Calculated properties

| crystal | space group | method | average volume per atom [Å^3/atom] | lab value |
|---|---|---|---|---|
| CdBaS$_{2}$ | Pnma | r²SCAN+rVV10 | 26.3 | volume 26.38 Å³/atom (diffraction) |
| Cd$_{3}$Sm | P6$_{3}$/mmc | r2SCAN | 24.0 | - |
| VTiGdN$_{4}$ | Amm2 | r2SCAN | 10.7 | - |
| Be$_{4}$Li$_{5}$N$_{3}$ | R$\bar{3}$m | r2SCAN | 10.9 | - |
| SbNH$_{3}$Cl$_{5}$ | P1 | optB86b-vdW | 21.1 | - |
| cubic perovskite CaCsF$_{3}$ | - | r2SCAN | 18.4 | - |
| MoCu$_{3}$Cl$_{6}$ | P31m | r²SCAN+rVV10 | 21.4 | - |
| Ta2WMoC3 | P3m1 | PBE | 11.8 | - |